{"compound": "WSiC2", "space_group": "P63mc", "system": "+3% biaxial strain in the (0001) plane", "method": "PET-OMat-S (machine-learned potential)", "remark": "without LO-TO splitting", "top optical phonon [cm-1]": 697}
{"compound": "Ga₂SeTe", "space_group": "P-3m1, no. 164", "system": "+0.75% uniaxial strain along [1-100]", "measured": "GaTe0.5Se0.5 (alloy, monoclinic, C2/m): band gap = 1.8 eV (nanostructure, photoluminescence)", "method": "LDA", "calculated smallest direct gap [eV]": 0.159}
{"compound": "GeSiO4", "space_group": "I-4", "system": "+2% uniaxial strain along [001]", "method": "HSE06@PBE", "calculated band gap [eV]": 6.68}
{"compound": "GaAlP2", "space_group": "P-4m2", "method": "SevenNet-l3i5 (machine-learned potential)", "volume [Å³/atom]": 20.8}
{"compound": "KTaO3", "space_group": "Pm-3m", "system": "-4.5% uniaxial strain along [111]", "measured": "unstrained KTaO3 (perovskite, Pm-3m): electron mass = 0.8 m_e (density-of-states, Seebeck coefficient)", "method": "PBEsol", "remark": "doubtful: the result may have an error that comes from the set-up or the analysis", "mean electron mass [m_e]": 0.39}
{"compound": "WC-type niobium(III) nitride", "method": "LDA", "remark": "doubtful: it includes the strain energy of another functional's geometry", "energy relative to the rocksalt structure [meV/atom]": -200.5}
{"compound": "copper(II) diselenite (CuSe₂O₅)", "space_group": "C2/c, no. 15", "system": "-0.75% biaxial strain in the (010) plane", "measured": "CuSe2O5 (C2/c): ordered moment = 0.52 μB (for Cu, at 6 K, by neutron diffraction, on a single crystal)", "method": "rev-vdW-DF2", "remark": "not the ground state", "largest spin moment on one atom [μB]": 0.569, "energy relative to the unstrained cell [meV/atom]": 0.392, "mean in-plane stress, positive in tension [GPa]": -0.368}
{"compound": "Hf2ZrNbSi4", "space_group": "Pmmm", "system": "at 12 GPa", "method": "rSCAN", "density of states within about 0.2 eV of the Fermi level [states/eV per atom]": 0.435}
{"compound": "F₅K₂Na₃", "space_group": "I4/mmm, no. 139", "method": "HSE06", "calculated smallest direct gap [eV]": 8.017}
{"compound": "La3Ni2CuZn12", "space_group": "P-62m", "method": "PBE", "volume [Å³/atom]": 18.0}
{"compound": "Cl₂NiO₂Sn", "system": "2D form", "method": "HSEsol", "remark": "doubtful", "electron affinity [eV]": 4.05}
{"compound": "dolomite-type B₂O₆SnSr", "system": "+3% biaxial strain in the (0001) plane", "method": "PBE", "lowest optical phonon at the zone centre (negative if imaginary) [cm⁻¹]": 111.5, "mean electronic relative permittivity": 3.271, "long-wavelength refractive index (mean over directions)": 1.809, "birefringence (extraordinary less ordinary index)": -0.194}
{"compound": "rhombohedral ferric fluoride", "space_group": "R-3c, no. 167", "system": "+1.5% biaxial strain in the (0001) plane", "method": "PBE", "calculated band gap [eV]": 1.87}
{"compound": "Al₃GaO₆", "space_group": "Cm, no. 8", "measured": "Al3GaO6 (alloy, R-3c): band gap = 7.88 eV (film, XPS energy-loss onset)", "method": "HSE06@PBE", "calculated smallest direct gap [eV]": 5.976}
{"compound": "rock-salt lead monoselenide", "space_group": "Fm-3m, no. 225", "system": "started as rocksalt", "measured": "volume = 28.71 Å³/atom (diffraction)", "method": "rVV10", "volume [Å³/atom]": 30.4}
{"compound": "C₄NbTa₂Ti", "space_group": "P2/m, no. 10", "system": "+0.75% biaxial strain in the (001) plane", "method": "PBEsol", "volume [Å³/atom]": 10.8}
{"compound": "Al₃C₃Lu", "space_group": "P6₃/mmc, no. 194", "method": "HSE06", "calculated smallest direct gap [eV]": 2.030}
{"compound": "CdSeTeZn", "space_group": "Pmm2, no. 25", "system": "+2% uniaxial strain along [010]", "method": "Stillinger-Weber (force field)", "energy relative to the unstrained cell [meV/atom]": 2.185, "uniaxial stress, positive in tension [GPa]": 1.278}
{"compound": "HfO2", "space_group": "P42/nmc", "system": "-2.4% biaxial strain in the (001) plane", "measured": "unstrained HfO2 (phase not stated): band gap = 5.8 eV", "method": "LDA", "calculated band gap [eV]": 4.38}
{"compound": "MoN₂Ti", "space_group": "R-3m, no. 166", "method": "PBE", "remark": "doubtful: it includes the strain energy of another functional's geometry", "energy of formation [eV/atom]": -1.14}
{"compound": "CoMn₂Pd", "space_group": "P4/mmm, no. 123", "system": "+2% uniaxial strain along [001], other dimensions held", "method": "LDA", "calculated band gap [eV]": 0.00}
{"compound": "BST 50/50 (BaSrTi₂O₆)", "space_group": "P4/mmm, no. 123", "method": "PBE", "density [g/cm³]": 5.461, "mean distance to the nearest neighbour [Å]": 2.156, "lattice constant a [Å]": 5.640, "lattice constant c [Å]": 3.983, "mean distance from the Ti site to its 6 nearest neighbours [Å]": 1.993}
{"compound": "vaterite calcium carbonate (Ama2 model)", "system": "+2% biaxial strain in the (001) plane", "measured": "unstrained CaCO3 (Ama2): volume = 12.22 Å³/atom (diffraction)", "method": "PBE", "volume [Å³/atom]": 13.1}
{"compound": "gallium mononitride (GaN)", "space_group": "P-6m2, no. 187", "measured": "GaN (2H, P63mc): band gap = 3.44 eV (direct)", "method": "HSE03", "calculated band gap [eV]": 2.14}
{"compound": "Ca₃O₄Zn", "space_group": "P-6m2, no. 187", "method": "rSCAN", "remark": "doubtful: it includes the strain energy of another functional's geometry", "energy of formation [eV/atom]": -2.64}
{"compound": "CuI₂Li", "space_group": "Pmn2₁, no. 31", "method": "PET-OMAD-S (machine-learned potential)", "lowest optical phonon at the zone centre (negative if imaginary) [cm⁻¹]": 30.05}
{"compound": "VSe2", "system": "sheet, on the lattice of NbSe2", "method": "PBE", "ionization energy [eV]": 5.59}
{"compound": "Mn₂S₄Sn", "space_group": "Cmmm, no. 65", "method": "PBEsol", "volume [Å³/atom]": 18.8}
{"compound": "Ru₃Sb", "space_group": "Pm-3m, no. 221", "method": "PBEsol", "remark": "doubtful", "mean Fermi velocity [10⁵ m/s]": 2.329}
{"compound": "MoS₄W", "space_group": "P-6m2, no. 187", "system": "+0.75% biaxial strain in the (0001) plane", "method": "GFN1-xTB (tight binding)", "remark": "doubtful: it relaxed to a cell whose proportions differ from the given one's by over 8%", "energy relative to the unstrained cell [meV/atom]": 1.272, "mean in-plane stress, positive in tension [GPa]": 1.574}
{"compound": "Mo₂N₅Si₂V", "space_group": "R3m, no. 160", "system": "-1.5% uniaxial strain along [0001]", "method": "PET-OMAD-S (machine-learned potential)", "energy relative to the unstrained cell [meV/atom]": 2.962, "uniaxial stress, positive in tension [GPa]": -7.041}
{"compound": "CoRuAl2", "space_group": "P4/mmm", "system": "+3% uniaxial strain along [001]", "method": "PBE", "density of states within about 0.2 eV of the Fermi level [states/eV per atom]": 0.545, "mean Fermi velocity [10⁵ m/s]": 4.015, "energy relative to the unstrained cell [meV/atom]": 7.998, "uniaxial stress, positive in tension [GPa]": 6.478}